{"compound": "hexagonal boron nitride", "system": "freestanding sheet, 1-layer", "method": "HSEsol", "calculated direct gap Eg,dir [eV]": 6.059, "expt.": "BN (hexagonal (layered), P63/mmc): smallest direct gap = 6.42 eV (film, 300 K, photocurrent excitation spectroscopy)"}
{"compound": "CrCu2S4", "space_group": "P-42m, No. 111", "system": "freestanding sheet, 3-layer-thick film", "method": "DFT-HSE06", "calculated direct gap Eg,dir [eV]": 1.394}
{"compound": "beryllium diphosphide (BeP2)", "space_group": "C2/c, No. 15", "method": "HISS", "calculated direct gap Eg,dir [eV]": 2.038}
{"compound": "(100)-oriented InAuTe2 surface", "space_group": "P2_1, No. 4", "system": "20.5 Å slab", "method": "DFT-HSE06", "calculated direct gap Eg,dir [eV]": 1.120}
{"compound": "(100)-oriented Cs2TeCl4Br2 surface", "space_group": "I4/mmm, No. 139", "system": "3.8 Å slab", "method": "DFT (LDA)", "calculated direct gap Eg,dir [eV]": 2.856}
{"compound": "(100)-oriented Tl5LaS4 surface", "space_group": "C2/m, No. 12", "system": "16.6 Å slab", "method": "DFT-PBEsol", "calculated direct gap Eg,dir [eV]": 1.146}
{"compound": "(010)-oriented ordered Cd0.8Hg0.2S0.8Te0.2 surface", "space_group": "Cm, No. 8", "system": "4.2 Å slab", "method": "DFT-PBEsol", "calculated direct gap Eg,dir [eV]": 1.904}
{"compound": "Bi2CaF8", "system": "(100)-oriented slab, ≈8-Å-thick layer with the outermost F substituted by Cl, indices in the ordered crystal's lattice basis", "method": "HISS", "calculated direct gap Eg,dir [eV]": 2.221}
{"compound": "Ba3Si2As4", "space_group": "C2/c", "system": "(001) surface, 9.7 Å film", "method": "HISS+SOC", "calculated direct gap Eg,dir [eV]": 1.656}
{"compound": "NbInO3", "space_group": "R-3, No. 148", "system": "freestanding sheet, 1-layer", "method": "r2SCAN+rVV10", "calculated direct gap Eg,dir [eV]": 2.780}
{"compound": "KCO2H", "space_group": "Cmcm, No. 63", "method": "HISS", "calculated direct gap Eg,dir [eV]": 6.983}
{"compound": "lithium aluminum oxide (LiAlO2)", "space_group": "I4_1/amd, No. 141", "system": "(110) surface, 8.2 Å slab", "method": "SCAN+rVV10", "calculated direct gap Eg,dir [eV]": 4.378}
{"compound": "arsenic dioxide (AsO2)", "space_group": "Pnma, No. 62", "method": "TASK", "calculated direct gap Eg,dir [eV]": 5.319}
{"compound": "SrScIn", "space_group": "P4/nmm", "system": "(100) surface, 4.9 Å film", "method": "DFT-HSE06", "calculated direct gap Eg,dir [eV]": 0.579}
{"compound": "MoWTa2O11", "space_group": "R3m, No. 160", "system": "freestanding sheet, 2-layer-thick film", "method": "r2SCAN+rVV10", "calculated direct gap Eg,dir [eV]": 3.218}
{"compound": "ordered Mg0.2Cd0.8S", "space_group": "I-4m2, No. 119", "method": "PBEsol+D3(BJ)", "calculated direct gap Eg,dir [eV]": 1.286}